Calculated properties

Sr₂ScNbO₆ (strontium scandium niobium oxide) [No. 225] | DFT-r2SCAN (remark: without LO-TO splitting) | top optical phonon 860 cm⁻¹
In4PSb3 [P3m1], on the lattice of In4AsSb3 | DFT-r2SCAN | lowest optical phonon at the zone centre (negative if imaginary) 30.43 cm⁻¹
CoPdO₂ delafossite, +1.2% [112̄0]/[11̄00] shear strain | DFT-PBEsol | density of states within about 0.2 eV of the Fermi level 0.190 states/eV per atom | mean Fermi velocity 4.485 10⁵ m/s | Drude plasma energy (mean over directions) 3.562 eV | resistivity times mean free path, ρλ (mean over directions) 22.56 10⁻¹⁶ Ω m² | energy relative to the unstrained cell 0.397 meV/atom | shear stress 1.098 GPa [experimental value: unstrained CoPdO2 (R-3m): plasma energy = 4.09 eV (single crystal, in the basal plane, Drude fit to the optical conductivity)]
SnTe [R3m] | mBEEF (remark: doubtful: the gap is so narrow that the bands may be crossed or inverted) | computed band gap 0.0 eV [experimental value: SnTe (phase not stated): band gap = 0.3 eV (4.2 K, direct, band order inverted at L)]
Ga₄P₃Sb [No. 160] | PET-OMAD-S (machine-learned potential) | volume 22 Å³ per atom
Ga₃Rh₃W₂VTi₃ [No. 44] | DFT-HSE06 (remark: not the ground state) | density of states within about 0.4 eV of the Fermi level 0.334 states/eV per atom | spin polarisation near the Fermi level -73.88 % | largest spin moment on one atom 2.727 μB | energy of mixing from TiVRhGa and TiWRhGa in the F-43m structure -43.09 meV/atom
3R-MoS₂, at p = 4 GPa | optPBE-vdW | volume 17 Å³ per atom [experimental value: MoS2 (R3m) at ambient pressure: volume = 17.73 Å³/atom (diffraction)]
K₄GaI₅ (potassium gallium iodide) [No. 79] | DFT-r2SCAN | mean electronic relative permittivity 3.226 | long-wavelength refractive index (mean over directions) 1.796 | birefringence (extraordinary less ordinary index) 0.009